First-principles data

- Hf-Ti-Mo-Pt compound HfTi₃Mo₂Pt₂ (I4mm), (110) biaxial strain, ε = +1.2%: PET-OMat-S (machine-learned potential) mean atomic volume 16.6 Å3/atom
- tantalum phosphide TaP (I4₁md), uniaxial ε_[110] = -2.4%, ε_⊥ = 0: r²SCAN (remark: without LO-TO splitting) top zone-centre optical mode 422 cm^-1; vs experiment: unstrained TaP (I41md): highest zone-centre phonon = 411 cm⁻¹ (single crystal, Raman at room temperature)